Compound, Symmetry, Functional, Volume per atom [Å^3/atom], observed
CaIr2Ga3, Cmcm, r²SCAN, 17.9, -
Li2LaIO6, R-3, r²SCAN, 12.6, -
NaFeUN3, P2_1/m, r²SCAN, 16.6, -
PbC4O4, I41/amd, r²SCAN, 15.6, -
TaNb12In3, Pmmm, r²SCAN, 18.6, -
Nb6FeGa2, P-62m, r²SCAN, 16.7, -
GdNb2N4, Cmcm, r²SCAN, 11.9, -
Y2Al2Ge2C, I4/mmm, r²SCAN, 18.1, -
U2PH2S, P-3m1, r²SCAN, 15.9, -
FeCoPd3, P2_1/m, r²SCAN, 13.8, -
NaAuO2, Cmcm, r²SCAN, 14.7, -
C2H5Cu2N5O5S, P2_1/c, r2SCAN+rVV10, 9.4, "volume = 9.69 Å³/atom (293 K, diffraction)"
Rh2B, Pnnm, r²SCAN, 11.9, -
CaIn4SnSe8, R3m, r2SCAN+rVV10, 28.2, -
TlInO3, R-3, r²SCAN, 13.6, -
Pd4AgTe, P2_1/m, r²SCAN, 17.1, -
YTi3Fe8, R3m, r²SCAN, 14.2, -
Cu2Au6In, C2/m, r²SCAN, 16.7, -
NaAgPuCl5, C2/c, r2SCAN+U, 29.7, -
Y6Zn5In, Immm, r²SCAN, 23.4, -
LaCo3B, Imma, r²SCAN, 14.7, -
MgIrPdIn, F-43m, r²SCAN, 16.1, -
Hf2Pd3Hg, P4mm, r²SCAN, 17.6, -
Zn2VO4, Imma, r2SCAN+U, 10.6, -
NbZn5, Cmmm, r²SCAN, 14.7, -
ScIr6Al5, Immm, r²SCAN, 13.9, -
Ni6ZnSn, P-6m2, r²SCAN, 11.9, -
CmTaO4, C2/c, r²SCAN, 13.1, -
La2AgAu2, P4/mbm, r²SCAN, 26.1, -
MoO(PO4), Pnma, r2SCAN+U, 12.8, "MoO(PO4) (Cc): volume = 12.23 Å³/atom (300 K, diffraction)"
Ca2Co4Ge3P, P4mm, r²SCAN, 15.5, -
langasite-type Ba3Ga2Ge4O14, -, r²SCAN, 14.0, volume = 14.34 Å³/atom (diffraction)